AlMo3 (No. 123) by PBE → V/N 15.6 Å3/atom
hcp cadmium metal by vdW-DF-C09 → V/N 20.4 Å3/atom; vs experimental value: volume = 21.59 Å³/atom (diffraction)
Li2Zn2AsP (No. 115), superlattice with 1/1 periodicity by r2SCAN → V/N 16.3 Å3/atom
MgZnSSe (No. 156), at p = 1.5 GPa by PET-MAD-S 1.6+D3(BJ) (machine-learned potential) → V/N 21.9 Å3/atom
CsInSe2 (No. 140) by LDA → V/N 30.3 Å3/atom
Ta2Si (I4/mcm), at 16 GPa by r2SCAN → V/N 15.0 Å3/atom
Ga2AlAs3 (No. 44) by PET-MAD-S 1.6+D3(BJ) (machine-learned potential) → V/N 22.5 Å3/atom
NbAlN2 (No. 156) by PET-OMat-S (machine-learned potential) → V/N 12.0 Å3/atom
AlB2-type scandium diboride, at p = 6 GPa by PBE → V/N 9.7 Å3/atom; vs experimental value: ScB2 (P6/mmm) at ambient pressure: volume = 10.08 Å³/atom (diffraction)
B2 potassium iodide by LDA → V/N 34.8 Å3/atom; vs experimental value: KI (Fm-3m): volume = 44.09 Å³/atom (diffraction)
rock-salt strontium selenide (No. 225) by PET-OMat-S (machine-learned potential) → V/N 31.3 Å3/atom; vs experimental value: volume = 30.23 Å³/atom (diffraction)
NiRhAl2 (No. 123) by r2SCAN → V/N 12.6 Å3/atom
NaCl-type strontia by PBEsol → V/N 16.9 Å3/atom; vs experimental value: volume = 14.99 Å³/atom (diffraction)
half-Heusler MgNiSb by PBEsol → V/N 18.1 Å3/atom
WVC2 (P-6m2) by PET-OMAD-S (machine-learned potential) → V/N 11.2 Å3/atom
zinc(II) selenide (No. 194) by optB88-vdW → V/N 20.0 Å3/atom; vs experimental value: ZnSe (F-43m): volume = 22.76 Å³/atom (diffraction)
rock-salt barium sulphide (No. 225) by PBEsol → V/N 31.9 Å3/atom; vs experimental value: volume = 32.58 Å³/atom (diffraction)
rutile stannic oxide (No. 136), Pnnm before geometry optimization by PET-OMAD-S (machine-learned potential) → V/N 12.2 Å3/atom; vs experimental value: volume = 11.91 Å³/atom (diffraction)
TiSiC2 (No. 156) by PBE → V/N 11.9 Å3/atom
ScTiN2 (No. 129), superlattice with 2/2 periodicity by r2SCAN → V/N 10.4 Å3/atom
VTaSi2 (No. 187) by MACE-MPA-0 (machine-learned potential) → V/N 19.9 Å3/atom
BN (F-43m) by PBEsol → V/N 5.9 Å3/atom; vs experimental value: volume = 5.91 Å³/atom (diffraction)
epsilon-zirconium dihydride (No. 139) by PET-OMAD-S (machine-learned potential) → V/N 8.9 Å3/atom; vs experimental value: volume = 9.09 Å³/atom (diffraction)
rubidium superoxide (No. 139) by PET-OMAD-S (machine-learned potential) → V/N 18.9 Å3/atom; vs experimental value: volume = 21.23 Å³/atom (diffraction)
MoP (P-6m2), +1.6% uniaxial strain along [0001] by PBEsol → V/N 14.2 Å3/atom; vs experimental value: unstrained MoP (P-6m2): volume = 14.35 Å³/atom (diffraction)
rock-salt ScS (Fm-3m) by PW91 → V/N 17.7 Å3/atom; vs experimental value: volume = 17.23 Å³/atom (diffraction)
ScAlN2 (No. 115) by PBEsol → V/N 12.3 Å3/atom
In2AlN3 (No. 164) by PBEsol → V/N 11.1 Å3/atom
cubic ReO3 (Pm-3m), -2.25% uniaxial strain along [110] by r2SCAN → V/N 13.1 Å3/atom; vs experimental value: unstrained ReO3 (Pm-3m): volume = 13.02 Å³/atom (diffraction)
chalcopyrite-type LiPN2, +1% [100] uniaxial strain by r2SCAN → V/N 9.3 Å3/atom; vs experimental value: unstrained LiPN2 (I-42d): volume = 9.31 Å³/atom (diffraction)
vanadium (No. 229), at p = 12 GPa by LDA → V/N 11.9 Å3/atom; vs experimental value: V (Im-3m) at ambient pressure: volume = 13.85 Å³/atom (diffraction)
Zn2SeTe (No. 115) by PBEsol → V/N 25.1 Å3/atom